| formula | symmetry | case | measured | theory | remark | result |
|---|---|---|---|---|---|---|
| CoGaAl₂ | Cmcm, no. 63 | biaxially strained by -1% in the (010) plane | - | PET-OMat-S (machine-learned potential) | - | cell volume per atom 14 Å^3/atom |
| Sr₂RuAlSe₆ | Fm3̄m, no. 225 | - | - | r²SCAN | - | reflectivity at 589 nm 40.92 %; refractive index at a wavelength of 589 nm 1.936; absorption index k at 589 nm 2.118; refractive index at a wavelength of 193 nm 1.670; absorption index k at 193 nm 1.554 |
| Te₂AsPCl₂ | Cm, no. 8 | - | - | PET-MAD-S 1.6+D3(BJ) (machine-learned potential) | without LO-TO splitting | ω_max(Γ) 324 cm^-1 |
| CsYMnCl₆ | P3̄1m, no. 162 | - | - | GGA-PBEsol | - | magnetic moment per atom 0.6 μB per atom |
| Cs₂VCl₅Br | I4mm, no. 107 | - | - | r²SCAN | - | magnetic moment per atom 0.1 μB per atom |
| PdS2Br6 | P-1 | - | - | HSEsol | - | computed minimum direct band gap 2.273 eV |
| CsTlTcFCl₅ | P4₂mc, no. 105 | - | - | HSE | doubtful: the run may have ended in a false, metastable or unconverged electronic or spin state | computed E_gap 0.0 eV |
| Ti₂NbAl | P4/mmm, no. 123 | - | - | MACE-MPA-0 (machine-learned potential) | - | shear modulus (VRH average) 46.64 GPa; E_Hill 124.2 GPa; C11 148.9 GPa; C12 124.3 GPa; C13 85.01 GPa; C33 216.3 GPa |
| K₂CaTa₂O₇ | I4/mmm, no. 139 | - | - | HSE | - | crystal density 5.776 g/cc; average nearest-neighbor distance 2.137 Å; lattice parameter a 3.956 Å; lattice parameter c 21.75 Å; average distance from the Ca site to its 12 nearest neighbors 2.734 Å |
| PbZn2STe2 | Imm2 | - | - | PET-OMat-S (machine-learned potential) | without LO-TO splitting | ω_max(Γ) 228 cm^-1 |
| Ti₅Mn₄Cu | P4/mmm, no. 123 | - | - | r²SCAN | - | cell volume per atom 13 Å^3/atom |
| LuSe₅ | Cmcm, no. 63 | biaxially strained by +3% in the (010) plane | - | rev-vdW-DF2 | - | N(E) within ~0.4 eV of EF 0.566 states/eV per atom; strain-induced change in total energy 11.90 meV/atom; average in-plane stress (tensile positive) 2.115 GPa |
| PtS | F4̄3m, no. 216 | - | PtS (P42/mmc): volume = 18.36 Å³/atom (diffraction) | PET-OMat-S (machine-learned potential) | - | cell volume per atom 20 Å^3/atom |
| WAlO₄ | C2/m, no. 12 | biaxially strained by +1% in the (100) plane | - | DFT-LDA | doubtful | hole effective mass (harmonic mean over directions) 6.809 m₀ |
| La₂Rh₂SiGeN₂ | Imma, no. 74 | at a pressure of 5 GPa | - | GGA-PBEsol | - | N(E) within ~0.4 eV of EF 0.372 states/eV per atom |
| K₃Li₂Nb₅O₁₅ | P4/mbm, no. 127 | - | K3Li2Nb5O15 (P4bm): band gap = 3.2 eV (298 K) | HISS | - | computed minimum direct band gap 4.308 eV |
| BaAgIn₆ | P4/mmm, no. 123 | - | - | SOGGA | - | N(E) within ~0.2 eV of EF 0.264 states/eV per atom |
| LaZnSi₂ | P2₁/m, no. 11 | -0.75% [100] uniaxial strain | - | BEEF-vdW | - | N(E) within ~0.2 eV of EF 0.374 states/eV per atom; strain-induced change in total energy 0.217 meV/atom; applied uniaxial stress (σ > 0 for tension) -0.506 GPa |
| C4H16Cl6N2Pt | Immm | -2.4% uniaxial strain along [100] | - | r²SCAN+D3(BJ) | - | strain-induced change in total energy 0.514 meV/atom; applied uniaxial stress (σ > 0 for tension) -0.547 GPa |
| Zn₂V₃MnO₈ | R3̄m, no. 166 | biaxially strained by +1.5% in the (0001) plane | - | PBEsol+DMFT | - | max. long-lived d moment (PM state) 4.616 μB; maximum equal-time d-shell moment 4.660 μB |
| NbSn2 | Fddd | - | volume = 22.12 Å³/atom (diffraction) | SevenNet-0 (machine-learned potential) | - | cell volume per atom 23 Å^3/atom |
| Sc₅SeO₄ | R3̄m, no. 166 | - | - | MACE-MPA-0 (machine-learned potential) | - | shear modulus (VRH average) 90.22 GPa; E_Hill 229.7 GPa; C11 311.7 GPa; C12 117.3 GPa; C13 106.0 GPa; C33 248.1 GPa |
| Al5PSb4 | R3m | +1.5% biaxial strain in the (0001) plane, other dimensions held | - | HSE | - | computed E_gap 0.9 eV |
| CaRhO6Br | P312 | on the lattice of SrRhO6Br | - | GGA-PBEsol | - | Debye temperature from elastic constants 424.4 K |
| ZrTeSe₄ | C2/m, no. 12 | +3% (100) biaxial strain, out-of-plane dimension fixed | - | GW (G0W0 from r²SCAN) | - | computed E_gap 1.0 eV |
| rhombohedral BaBiO₃ | - | -2% [0001] uniaxial strain | - | CHGNet 0.3.0 (machine-learned potential) | - | strain-induced change in total energy 1.715 meV/atom; applied uniaxial stress (σ > 0 for tension) -1.588 GPa |
| Mn₃Ru₃Pt₂Ni₂ | P4mm, no. 99 | - | - | GGA-PBEsol | not the ground state | crystal density 12.61 g/cc; average nearest-neighbor distance 2.568 Å; lattice parameter a 2.676 Å; lattice parameter c 17.93 Å; mean first-shell distance ⟨R⟩ for the Ru site 2.681 Å |
| InSc₇N₈ | R3̄m, no. 166 | - | - | HSE | doubtful: it includes the strain energy of another functional's geometry | E_f -1.8 eV per atom |
| Mg2SnGeP4 | I-4 | - | - | r²SCAN | - | C13 55.02 GPa; C33 87.95 GPa; C44 45.93 GPa; Hill-averaged Poisson ratio 0.292; longitudinal wave speed cL in a polycrystal 5.867 km/s; transverse sound velocity vt of the polycrystalline aggregate 3.178 km/s |
| Pb₅STe₄ | R3̄m, no. 166 | - | - | mTASK | - | computed minimum direct band gap 1.608 eV |
| ScYSe₃ | P2₁/m, no. 11 | constrained to the ScBiSe₃ lattice | - | r²SCAN | - | shear modulus (VRH average) 19.40 GPa; E_Hill 48.70 GPa; Hill-averaged Poisson ratio 0.255; longitudinal wave speed cL in a polycrystal 3.683 km/s; transverse sound velocity vt of the polycrystalline aggregate 2.112 km/s |
| Pt₃Si | Pm3̄m, no. 221 | - | - | r²SCAN | - | N(E) within ~0.2 eV of EF 0.348 states/eV per atom; Fermi velocity averaged over the Fermi surface 3.425 10⁵ m/s; shear modulus (VRH average) 67.75 GPa; E_Hill 186.6 GPa; C11 331.5 GPa; C12 214.1 GPa |